Computed values

PbSbS2Br in C2/m, no. 12, Cl substitutional on S (4-fold site), 1 out of 12
functional: DFT-r2SCAN
lattice constant a: 13.69 Å
lattice constant b: 4.245 Å
lattice constant c: 10.33 Å
mean distance from the doped site to its 4 nearest neighbours: 3.014 Å
change in volume per atom: 3.262 %

NbWS4 in Cm, no. 8, two-dimensional (2D) nanosheet, 2 ML
functional: PBE+D3(BJ)
mean distance to the nearest neighbour: 2.419 Å
height between the outermost atoms: 9.071 Å
mean spacing of the layers: 5.913 Å

ordered AlSe0.5S0.5 in P-6m2, no. 187, P substitutional on Se, 12.5% P doping
functional: HSEsol
remark: doubtful
net spin moment of the cell: 1 μB

ScIn3O6 in R3, no. 146, Sn substitutional on In (site 1 of 3), 1 out of 9
functional: DFT-PBE
calculated widest gap near the Fermi level: 1.672 eV
calculated gap between filled and empty levels: 0.000 eV

cubic Laves phase ZrZn2, Ag substitutional on Zn, 1 out of 16
functional: r2SCAN+rVV10
remark: doubtful
density of states within about 0.4 eV of the Fermi level: 0.931 states/eV per atom

BAs in P63/mmc, sheet, 1 layer
functional: DFT-HSE06
calculated smallest direct gap: 1.186 eV
lab value: bulk BAs (zinc blende, F-43m): smallest direct gap 4.12 eV (300 K, spectroscopic ellipsometry)

NbAl12 in Im-3, (001) surface, 3.8 Å film
functional: PET-OMAD-S (machine-learned potential)
surface energy: 1.32 J/m2

VOCl in Pmmn, no. 59, two-dimensional (2D) nanosheet, 1 layer thick
functional: PBE+U
ionization energy: 6.86 eV

LiPdGa2 in Fm-3m, no. 225, neutral Pd monovacancy, 32 atoms per supercell, pure elements as reference
functional: DFT-r2SCAN
defect formation energy: 2.36 eV

HfSn2SiO8 in P-1, no. 2
functional: DFT-PBEsol
volume: 10.3 Å³/atom

YSc4N5 in I4/m, no. 87
functional: AM05
calculated gap between filled and empty levels: 0.000 eV

MgCdZnO3 in P2_1/m, no. 11, neutral F interstitial defect, supercell size: 24 atoms
functional: DFT-r2SCAN
remark: doubtful: the cell, or its vacuum, may be too small for this result
largest shift of a host atom: 0.499 Å

LaNiSi in I4_1md, no. 109, (110) surface, thickness t = 4.4 Å
functional: PW91
density of states within about 0.2 eV of the Fermi level: 0.886 states/eV per atom

CdCl2-type NiI2, two-dimensional (2D) nanosheet, 2 ML
functional: DFT-PBEsol
remark: not the ground state
net moment: 0.67 μB/atom

ordered GaTe0.5Se0.5 in P-6m2, no. 187, Si substitutional on Ga (next to 1 Ga and 3 Te), 1 out of 16
functional: PBE+D3(BJ)
lattice constant a: 3.935 Å
lattice constant c: 16.26 Å
mean distance from the doped site to its 4 nearest neighbours: 2.551 Å
change in volume per atom: -0.832 %

CuSnO2 in P4mm, sheet, 3 layers
functional: PBE+D3(BJ)
remark: doubtful
cleavage energy: 0.40 J/m2